DFT results

AlCr(BO3)2 (space group R-3, No. 148) by r2SCAN+U, at 300 K with vibrations → r2SCAN+U volume at 300 K including vibrational effects 8.38 Å³ per atom
Al3CrO6 (space group R3, No. 146) by r2SCAN+U, at 300 K with vibrations → r2SCAN+U volume at 300 K including vibrational effects 8.92 Å³ per atom
alpha-manganous sulfate by r2SCAN+U, at 300 K with vibrations → r2SCAN+U volume at 300 K including vibrational effects 12.32 Å³ per atom; vs lab value: volume 12.09 Å³/atom (diffraction)